Computed values

When rhombohedral Co₃NiSi₄ (space group R3) is calculated with LDA, the lattice constant a is 6.178 Å, the lattice constant c is 7.603 Å, the density is 6.895 g/cm³, the mean distance to the nearest neighbour is 2.293 Å, the shortest distance from Ni to its first shell of neighbours is 2.313 Å and the longest distance from Ni to its first shell of neighbours is 2.692 Å.

We ran LAK on Bh-ordered CoPt (at a pressure of 4 GPa) and found that its density of states within about 0.2 eV of the Fermi level is 0.777 states/eV per atom, its mean Fermi velocity is 4.529 10⁵ m/s, its spin polarisation near the Fermi level is -66.39 % and its largest spin moment on one atom is 2.137 μB. Measurements on CoPt (P4/mmm) find an ordered moment of 1.7 μB (for Co, on a powder).

We ran GGA-PBE on rhombohedral GaAlAsSb (space group R3m) ((101̄0) in-plane biaxial strain of -1%) and found that its volume is 27 Å³ per atom.

When monoclinic CoFe₃B₄ (space group Pm) ((010) in-plane biaxial strain of -1.2%) is calculated with GGA-PBE, the lattice constant a is 3.923 Å, the lattice constant b is 3.008 Å, the lattice constant c is 5.304 Å, the density is 7.157 g/cm³, the mean distance to the nearest neighbour is 1.954 Å and the shortest distance from B to its first shell of neighbours is 1.809 Å.

When orthorhombic PtPdSi₂ (space group Pmn2₁) ((010) in-plane biaxial strain of -1%) is calculated with GGA-PBEsol, the volume is 15 Å³ per atom.

We ran GGA-PBEsol on rhombohedral Fe₂S₃O₁₂ ((0001) in-plane biaxial strain of -2%) and found that its strain normal to the (0001) plane is 1.728 %.

When orthorhombic LaTaN₂O (space group Fmmm) (+1% uniaxial deformation along [010]) is calculated with GGA-PBE (remark: doubtful), the hole mass (harmonic mean over directions) is 2.409 m_e.

We ran GGA-PBE on tetragonal Ba₂ScTaO₆ (space group P4/mmm) (keeping the Ba₂AlTaO₆ lattice) (remark: without LO-TO splitting) and found that its highest zone-center phonon is 823 cm⁻¹.

We ran GGA-PBEsol on hexagonal Ni₂SbBr (space group P6̄m2) and found that its volume is 17 Å³ per atom.

We ran GGA-PBEsol on ReSeTe (space group R3m) and found that its calculated band gap is 0.0 eV.

We ran GGA-PBE on tetragonal EuNi₂As₂ (space group I4/mmm) ((001) in-plane biaxial strain of +1.6%) (remark: doubtful) and found that its density of states within about 0.2 eV of the Fermi level is 0.967 states/eV per atom and its spin polarisation near the Fermi level is 50.05 %.

We ran GGA-PBE on cubic titanium(II) sulfide (TiS) (space group Fm3̄m) and found that its density is 4.331 g/cm³, its mean distance to the nearest neighbour is 2.484 Å, its lattice constant a is 4.967 Å and its shortest distance from Ti to another atom is 2.484 Å. Measurements on TiS (P63/mmc) find a density of 4.57 g/cm³ (x-ray).

When In4AlGa3N7P (space group Pm) (+1.5% biaxial strain in the (001) plane) is calculated with GGA-PBE, the energy relative to the unstrained cell is 4.289 meV/atom and the mean in-plane stress, positive in tension is 3.192 GPa.

We ran GW (G0W0@PBE) on tetragonal BTO (-2% uniaxial deformation along [100]) and found that its calculated band gap is 3.4 eV. Measurements on unstrained BaTiO3 (perovskite, P4mm) find a band gap of 3.3 eV (approximate).

When tetragonal lanthanum tantalate (LaTaO₄) (space group P4̄m2) (keeping the YTaO₄ lattice) is calculated with GGA-PBEsol, the electron effective mass is 0.74 electron masses.

When trigonal K₃Sb₂Cl₉ (space group P321) ((0001) in-plane biaxial strain of +1.5%) is calculated with GGA-PBEsol, the electron effective mass is 0.90 electron masses.